1. LiBSTe in Pmm2, #25, neutral B monovacancy, periodic cell with 32 atoms: r2SCAN+rVV10 DOS near EF (about ±0.4 eV) 0.125 states/eV per atom
2. beta-Co: DFT (PBEsol) DOS near EF (about ±0.4 eV) 1.148 states/eV per atom, spin polarization ratio near the Fermi energy -60.62 %, largest atomic spin magnetic moment 1.622 Bohr magnetons; vs experimental value: Co (cubic close-packed (fcc), nanocrystalline, Fm-3m): ordered moment 1.8 μB (film, 21.6 nm, for Co, 300 K, SQUID magnetometry)